Computed values

Ta7Mo intermetallic (space group P4/mmm), biaxially strained by +1% in the (001) plane by optPBE-vdW -> density of states within about 0.2 eV of the Fermi level 1.300 states/eV per atom, mean in-plane stress, positive in tension 2.238 GPa
MgLaNi2Ga2 intermetallic (space group P-3m1), biaxially strained by +2.4% in the (0001) plane by vdW-DF-C09 -> density of states within about 0.2 eV of the Fermi level 0.653 states/eV per atom, mean in-plane stress, positive in tension 4.491 GPa
Cu2FeGeSe4 (space group Pmn21) by DFT-PBEsol (remark: not the ground state) -> formation energy -0.2 eV per atom
germanium dioxide (space group Pbca), at the lattice parameters of TiO2 by DFT-r2SCAN -> onset of strong absorption (10 per μm) 3.949 eV, reflectance at 589 nm 14.33 %, refractive index at 589 nm 2.216, extinction coefficient at 589 nm 0.061, refractive index at 193 nm 2.180, extinction coefficient at 193 nm 0.708 [expt.: unstrained GeO2 (amorphous): refractive index = 1.607 (at 589 nm)]
GeSi3 (space group P-4m2) by MS2 (remark: doubtful: it includes the strain energy of another functional's geometry) -> formation energy 0.0 eV per atom
zirconium platinum germanide ZrPt2Ge3 (space group I4/mmm) by DFT-r2SCAN -> formation energy -0.5 eV per atom
manganese indium oxide Mn7In2O6 (space group C2/m) by r2SCAN+rVV10 -> density of states within about 0.4 eV of the Fermi level 0.378 states/eV per atom, spin polarisation near the Fermi level 42.80 %, largest spin moment on one atom 4.050 μB
LiTiRhSn intermetallic (space group F-43m) by DFT-r2SCAN (remark: without LO-TO splitting) -> highest zone-center phonon frequency 413 cm⁻¹
LaIrPb2 intermetallic (space group Cmcm) by rev-vdW-DF2 -> formation energy -0.1 eV per atom
Ni2CuGa intermetallic (space group P4/mmm) by DFT-HSE06 (remark: without LO-TO splitting) -> highest zone-center phonon frequency 271 cm⁻¹
PbCd4Se2Te3 (space group I-4m2) by DFT-HSE06 -> calculated band gap 1.4 eV
molybdenum chromium niobium nitride Mo2CrNbN4 (space group P-3m1) by BLYP -> formation energy -0.7 eV per atom
Cs2PdSe2 (space group Immm) by DFT (LDA) -> hole mass (harmonic mean over directions) 1.111 m_e
SSe3Sn2 (space group P3m1) by rev-vdW-DF2 -> formation energy -0.2 eV per atom
CdHgPb2Sn4Te8 (space group Fmmm) by DFT-r2SCAN -> formation energy -0.3 eV per atom
Zr4Cu3 intermetallic (space group I4/mmm) by DFT-r2SCAN -> volume 18 Å³ per atom
Nb4VCu5 (space group P4/mmm) by SevenNet-l3i5 (machine-learned potential) -> shear modulus (Hill average) 45.35 GPa, Young's modulus (Hill average) 124.3 GPa, elastic constant C11 197.7 GPa, elastic constant C12 135.3 GPa, elastic constant C13 146.5 GPa, elastic constant C33 196.6 GPa
weberite-type La3NbO7 (space group Pnma) by DFT-r2SCAN -> hole mass (harmonic mean over directions) 2.614 m_e
RhNiAgTi3 intermetallic (space group Amm2) by RPA@r2SCAN -> formation energy -0.3 eV per atom
CCl6TeZn6 (space group P4/mmm) by DFT (LDA) -> formation energy -0.5 eV per atom
As2BaHfO8 (space group P-3m1), at the lattice parameters of BaHfP2O8 by DFT (LDA) -> calculated band gap 4.4 eV
bismuth oxytelluride (space group I4/mmm), under uniaxial strain of +0.5% in the [110] direction by DFT-HSE06 -> lattice constant a 3.979 Å, lattice constant c 12.70 Å, density 9.543 g/cm³, mean distance to the nearest neighbour 2.550 Å, shortest distance from O to its first shell of neighbours 2.333 Å, longest distance from O to its first shell of neighbours 2.333 Å [expt.: unstrained Bi2O2Te (tetragonal layered, I4/mmm): a = 3.98, c = 12.7 Å]
AlBaFO4Sr2 (space group I4/mcm), biaxially strained by -2.4% in the (110) plane by DD-PBE0 -> calculated smallest direct gap 7.438 eV
IGZO (space group R3m) by DFT-HSE06 -> calculated band gap 3.0 eV [expt.: InGaZnO4 (R-3m): band gap = 3.5 eV (single crystal)]